Simulation summary

Compound, Space group, Theory, Result, measured
Cs3PSe4, Pnma, diffusion Monte Carlo on cohesion (with LDA's fixed nodes), DMC cohesive energy 3.08 eV/atom, -
CdBeSi2N4, I-4, AFQMC on cohesion (with the RPA's size correction), AFQMC cohesive energy 5.111 eV/atom; relative correlation contribution to the cohesive energy 41 %, -
alpha-Cu3V2O8, -, r2SCAN+U, bulk elastic modulus 78 GPa, bulk modulus = 52 GPa (high-pressure synchrotron X-ray diffraction)
ferroelectric RbH2PO4, Fdd2, DFT (r2SCAN), average volume per atom 13.3 Å³/atom, volume = 13.04 Å³/atom (diffraction)